Simulation summary

r2SCAN run on AgC4N3 (space group Ima2) finished: calculated least direct gap = 3.76 eV
r²SCAN+D4 run on PtHf2Se6 (space group P-3m1) finished: calculated least direct gap = 1.31 eV
HSE06 run on BeInGaSe4 (space group I-4) finished: calculated least direct gap = 2.47 eV
HSE06 run on TaK3Te2Se2 (space group Fmm2) finished: calculated least direct gap = 2.23 eV
HSE06 run on orthorhombic Ca2Si finished: calculated least direct gap = 0.71 eV; vs expt.: band gap 0.9 eV (298 K)
HSE06 run on H2O2 (space group P41212) finished: calculated least direct gap = 7.32 eV, density = 1.60 g/cm³, energy above competing phases = 289 meV/atom; vs expt.: density 1.6434 g/cm³ (solid, 268.7 K)
HSE06 run on BaHF (space group P4/nmm) finished: calculated least direct gap = 4.14 eV
HSE06 run on Pr4O4Se3 (space group Amm2) (remark: 4f levels left out) finished: calculated least direct gap = 2.28 eV; vs expt.: optical gap 1.9 eV (roughly, at an unstated temperature, by diffuse reflectance)
HSE06 run on SbAsO3 (space group P21) finished: calculated least direct gap = 4.35 eV
HSE06 run on Rb3AsO4 (space group Pnma) finished: calculated least direct gap = 5.32 eV
r2SCAN run on NiBa2H6 (space group C2/m) finished: calculated least direct gap = 1.87 eV
HSE06 run on PdCs2P2 (space group Cmcm) finished: calculated least direct gap = 1.82 eV
HSE06 run on TiRb2NF3 (space group Imm2) finished: calculated least direct gap = 3.86 eV
HSE06 run on PdNa2Cl4 (space group Cmmm) finished: calculated least direct gap = 1.99 eV
HSE06 run on Pb3MgI8 (space group R-3m) finished: calculated least direct gap = 3.03 eV
HSE06 run on GaN4O4F7 (space group P1) finished: calculated least direct gap = 4.90 eV
HSE06 run on IrCuRb2F6 (space group Fm-3m) finished: calculated least direct gap = 2.74 eV
HSE06 run on gamma-MnS (space group P63mc) finished: calculated least direct gap = 3.99 eV
HSE06 run on Na2InRhF8 (space group P-1) finished: calculated least direct gap = 3.94 eV
HSE06 run on RhGaAc2O6 (space group R-3) finished: calculated least direct gap = 2.76 eV
HSE06 run on AcYO2Te (space group Cmcm) finished: calculated least direct gap = 2.85 eV, density = 7.18 g/cm³
HSE06 run on InKCl4 (space group Pnna) finished: calculated least direct gap = 5.17 eV
HSE06 run on CoRb2H5 (space group P4/mmm) finished: calculated least direct gap = 3.12 eV
HSE06 run on Na2Sm3O(BO3)3 (space group Cm) (remark: 4f levels left out) finished: calculated least direct gap = 4.99 eV